1. Zr3NbSe8 [R-3m], sheet, layer number N = 1: rev-vdW-DF2 heat of formation -1.12 eV/atom
2. Ac4CoCl5 [C2/m]: DFT (PBEsol) N(E) within ~0.4 eV of E_F 0.426 states/eV per atom
3. Mn3FeAl4 [P4/mmm], ruthenium dopant on an iron site, 1 of 4 replaced: r2SCAN meta-GGA (remark: doubtful) N(E) within ~0.4 eV of E_F 0.527 states/eV per atom, spin polarization ratio near the Fermi energy -33.75 %, total spin magnetic moment of the cell 39.76 μB, largest on-site spin moment 3.397 μB
4. ErSeO3Cl [Pnma], (010) surface, 6.9 Å film: TASK largest on-site spin moment 2.884 μB
5. (010)-oriented Ti5Nb surface [Amm2], t_film = 6.5 Å: DFT (PBEsol) surface energy σ 1.98 J m⁻²
6. γ-TiAl [P4/mmm]: OFR2 N(E) within ~0.4 eV of E_F 0.847 states/eV per atom
7. Ca4Al6O13 [I-43m], Cu substituting for Ca, 1 in 8: r2SCAN+D3(BJ)-ATM theoretical widest band gap in the vicinity of the Fermi level 3.046 eV
8. antiperovskite Mn4N [Pm-3m]: DFT (PBEsol) (remark: doubtful) V/N 10.0 Å^3/atom [experiment: volume 11.57 Å³/atom (diffraction)]
9. VS2 [R3m]: r2SCAN+rVV10 theoretical bandgap 0.00 eV
10. AgZnIn [P3m1]: DFT-LDA (remark: doubtful) N(E) within ~0.4 eV of E_F 0.331 states/eV per atom
11. PtSnNb2S8 [Pm]: rVV10 (remark: without LO-TO splitting) top zone-centre optical mode 358 cm⁻¹
12. MgIn2SnAs4 [I-42m], germanium dopant on an indium site, 1 of 10 replaced: DFT (PBEsol) theoretical electronic gap between occupied and empty levels 0.000 eV